DFT results

compound  space group  system  functional  remark  result  experimental value
Ta3B4  Immm  -  GAM  -  average volume per atom 10 A^3/atom  volume = 10.30 Å³/atom (diffraction)
CoNiCuAl3  Amm2  -  MACE-MPA-0 (machine-learned potential)  -  Voigt–Reuss–Hill shear modulus 54.58 GPa; Young's modulus E in the Hill approximation 144.5 GPa; Poisson's ratio (Voigt–Reuss–Hill average) 0.324; longitudinal sound speed in the polycrystalline material 6.011 km s⁻¹; transverse elastic wave velocity in the polycrystal 3.067 km s⁻¹; Debye temperature (elastic) 440.8 K  -
ScZrSi2Bi2  P4mm  -  SG4  without LO-TO splitting  highest Γ-point phonon frequency 315 cm-1  -
Ti2GaN  R-3m  +2.25% shear, axes [1-100] and [0001]  PET-OMat-S (machine-learned potential)  -  lowest Γ-point phonon frequency excluding acoustic modes (imaginary reported as negative) 123.6 cm-1  -
Mn2YBiO6  R3  in the unit cell of Mg2YBiO6  r2SCAN  without LO-TO splitting  highest Γ-point phonon frequency 512 cm-1  -
Bi2O2Se  I4/mmm  +3% shear, axes [001] and [110]  PET-MAD-S 1.6 (machine-learned potential)  -  strain energy per atom 0.723 meV atom⁻¹; τ_shear 0.423 GPa  -
Ta8Ni3C  P422  -  PBEsol  -  formation energy from the elements -0.2 eV per atom  -
Zr5TiO3  P31m  -  SevenNet-0 (machine-learned potential)  -  transverse elastic wave velocity in the polycrystal 2.387 km s⁻¹; Debye temperature (elastic) 327.1 K  -
Zr3O  R-3c  in the unit cell of Zr3N  rSCAN  -  D(E) averaged from about 0.2 eV below to about 0.2 eV above E_F 0.382 states/eV per atom  -
MgSnPSb  I212121  -  r2SCAN  -  average volume per atom 29 A^3/atom  -
WPtCu  P4/nmm  (110) biaxial strain, ε = +1%  PBEsol  -  lowest Γ-point phonon frequency excluding acoustic modes (imaginary reported as negative) 52.31 cm-1  -
CsLiCdO2  C2/m  -  HSE06  -  calculated energy band gap 3.1 eV  -
NbIrCu4  F-43m  -  r2SCAN  doubtful: the average over energy may be far from the value at the Fermi level itself, and can even change the other way  D(E) averaged from about 0.2 eV below to about 0.2 eV above E_F 0.198 states/eV per atom  -
ordered Sr0.25Ca0.75Cl2  Pm-3m  -  PBEsol  -  average volume per atom 25 A^3/atom  -
SnCd4Se5  I-4  -  PET-OMAD-S (machine-learned potential)  -  C44 4.84 GPa; Poisson's ratio (Voigt–Reuss–Hill average) 0.449; longitudinal sound speed in the polycrystalline material 3.189 km s⁻¹; transverse elastic wave velocity in the polycrystal 0.970 km s⁻¹; Debye temperature (elastic) 106.2 K  -
NaScRuH6  F-43m  in the unit cell of NaYRuH6  r2SCAN+SOC  -  calculated energy band gap 2.6 eV  -